Within DFT-HSE06, Ru substituting for Mg in MgO2 in Pa-3 (1 in 8) is found to have a calculated width of the largest electronic gap close to EF of 2.429 eV, a calculated HOMO-LUMO gap of 2.429 eV, a net spin magnetic moment per cell of 2 μB and a highest spin magnetic moment among all atomic sites of 0.907 μB. When MgO2 (Pa-3) is measured, the optical gap is 4.41 eV (nanostructure, UV-Vis absorption).

Within DFT-r2SCAN, monoclinic niobium diarsenide (NbAs2) in C2/m is found to have a cell length a of 9.371 angstrom, a b-axis lattice constant of 3.416 angstrom, a cell parameter along the c axis of 7.835 angstrom, a calculated density of 7.386 g cm⁻³, an average nearest-neighbour interatomic distance of 2.608 angstrom and a lattice angle β of the conventional cell of 119.5 °. Experiment gives it a = 9.402, b = 3.395, c = 7.821 Å (powder X-ray diffraction, on the paper's own axes) and a density of 7.41 g/cm³ (monoclinic).

Within DD-r2SCANH, a neutral F vacancy in CsAgZrF6 in P312 (54-atom cell) (remark: doubtful) is found to have a calculated width of the largest electronic gap close to EF of 4.572 eV.

A neutral Se interstitial in PtPd3Se8 in C2/m (36-atom cell) was studied in DFT (LDA), where its N(E) within ~0.4 eV of EF equals 0.404 states/eV per atom.

Within r2SCAN+D3(BJ)-ATM, the point defect W_Sn in stannite-type CZTSe (1 in 4) (remark: doubtful: the moment doesn't fit the electron count, so bands are partly filled on this k-mesh) is found to have a calculated HOMO-LUMO gap of 0.000 eV.

Within DFT-PBEsol, the (001) surface of Pd2Al in Pnma (11.7 Å film) is found to have a surface formation energy of 1.92 J m-2.

Within DFT-PBEsol, orthorhombic Pd1 Ta4 (010) in Fmmm (4.5 Å film) is found to have a N(E) within ~0.2 eV of EF of 1.003 states/eV per atom.

Within r2SCAN+rVV10, the point defect Pd_Ni (q = 0) in tetragonal Ge2 Ni2 Pd1 W1 in P4mm (24-atom cell) is found to have a N(E) within ~0.4 eV of EF of 0.647 states/eV per atom.